Simulation summary

DFT (LDA) predicts that NaHg2GaO4 in I-42m has a formation enthalpy of -1.22 eV atom⁻¹.

mBEEF gives L12 TiPd3 in Pm-3m (ε_biax = -1.2% in the (111) plane) a volume of 14.3 Å^3/atom. In the lab, unstrained TiPd3 (Pm-3m) shows a volume of 13.94 Å³/atom (diffraction).

TPSSh predicts that C16H24Br4CuN2 in C2 (at the lattice parameters of C16H24Cl4CuN2) has a largest on-site spin moment of 0.486 μ_B.

MACE-MPA-0 (machine-learned potential) gives Sr2ZnO2I2 in C2/m a formation enthalpy of -2.11 eV atom⁻¹.

DFT-r2SCAN predicts that SnZnSe2 in P3m1 (at 6 GPa) (remark: doubtful: the gap is so narrow that the bands may be crossed or inverted) has a computed band gap of 0.05 eV.

DFT-r2SCAN gives BaHfN2O8 in P-3m1 a computed minimum direct band gap of 3.726 eV.

PET-OMat-S (machine-learned potential) predicts that Co4Pd3Pt2 in C2/m has a lowest zone-center optical phonon frequency (negative if imaginary) of 97.49 cm⁻¹.

DD-r2SCANH gives C3H20N4S10 in Fmm2 a computed band gap of 3.61 eV.

SevenNet-0+D3(BJ) (machine-learned potential) gives C6H18B3Cl6N3Ge3 in R3c a second-order elastic constant C44 of 5.90 GPa and a ν (Hill average) of 0.277.

DD-RSH-CAM predicts that C8H8N4O2 in P21/c (at 1 GPa) has a computed band gap of 7.33 eV.

v2-sregTM predicts that V2IrRh in Cmmm ([100]–[001] shear strain: +3.6%) has a computed band gap of 0.00 eV.

DFT-r2SCAN gives In2ScB2N5 in Cm (on the lattice of In2AlB2N5) a ⟨d_NN⟩ of 1.759 Å and a mean distance between the scandium site and the 4 closest atoms of 2.047 Å.

DFT-PBEsol gives CsKIn2F6 in R3 (ε_biax = +0.8% in the (10-10) plane) a computed band gap of 2.90 eV.

SOGGA predicts that MgSc2HfN4 in P2/m has a density of states N(E) averaged over approximately E_F ± 0.2 eV of 0.043 states/eV per atom.

r2SCAN+D4 gives C18H10Te4 in P-1 a volume of 13.1 Å^3/atom.

DFT-PBEsol predicts that Mn2Pd3Ni3 in Pmmm has a polycrystalline longitudinal sound velocity of 5.525 km s⁻¹, a polycrystalline transverse sound velocity of 2.983 km s⁻¹ and a Debye temperature from elastic constants of 426.1 K.

DFT-PBEsol predicts that Cd3Zn2Se4Te in Imm2 has a CBM effective mass of 0.06 m_0.

DFT-r2SCAN predicts that Y4CoNi3Sn2 in Cm (ε_biax = -1% in the (010) plane) has a density of states N(E) averaged over approximately E_F ± 0.2 eV of 0.660 states/eV per atom, an E_strained − E_unstrained of 1.792 meV/atom and a mean biaxial stress (tension positive) of -1.438 GPa.

DFT-r2SCAN gives CaCoF5 in C2/m a volume of 14.5 Å^3/atom.

BEEF-vdW predicts that Na2CO3 (sodium carbonate) in P63/mmc (ε_biax = -0.5% in the (0001) plane) has an E_strained − E_unstrained of 0.389 meV/atom and a mean biaxial stress (tension positive) of -0.672 GPa.

DFT-PBEsol predicts that MnFe4Co3 in Pmm2 (remark: doubtful) has a density of 9.334 g cm⁻³, a ⟨d_NN⟩ of 2.388 Å, an a-axis length of 2.428 Å, a lattice constant b of 7.888 Å, a length of lattice vector c of 4.227 Å and a mean distance between the cobalt site and the 12 closest atoms of 2.434 Å.

RPA@r2SCAN predicts that fluorite-type platinum dialuminide has a formation enthalpy of -0.90 eV atom⁻¹. Experimentally, PtAl2 (Fm-3m) has a formation enthalpy of -252 kJ/mol (quoted from the de Boer and Pretorius compilations).

WC gives Y2NiZn in P4/mmm a formation enthalpy of -0.34 eV atom⁻¹.

HISS predicts that CoGe2 in Cmce has a volume of 13.6 Å^3/atom.

DFT-r2SCAN gives CaAsP2 in P-1 a formation enthalpy of -0.68 eV atom⁻¹.

TASK predicts that C4H5F2NO2 in P21/c (at 3 GPa) has a computed minimum direct band gap of 6.910 eV.

DFT-PBEsol gives MgSbF5 in Immm (remark: doubtful) a m_h* (harmonic average over directions) of 1.939 m_0.

DFT-r2SCAN predicts that In3Ga3PSb5 in Pmm2 has a density of states N(E) averaged over approximately E_F ± 0.4 eV of 0.389 states/eV per atom.

r2SCAN+rVV10 gives In2SeS in R3m a m_h* (harmonic average over directions) of 0.271 m_0.

DFT-r2SCAN predicts that LaY2Co2B2O3 in I4/mmm (+1% biaxial strain in the (001) plane) has a strain along the (001) plane normal of -0.850 %.

DFT-r2SCAN predicts that Sr10N4SeS3 in P1 (-2% biaxial strain in the (010) plane) has a m_h* (harmonic average over directions) of 1.870 m_0, an E_strained − E_unstrained of 7.000 meV/atom and a mean biaxial stress (tension positive) of -2.246 GPa.

DFT-PBEsol predicts that CsHgN3O6 in R3 (remark: doubtful) has a m_h* (harmonic average over directions) of 1.288 m_0.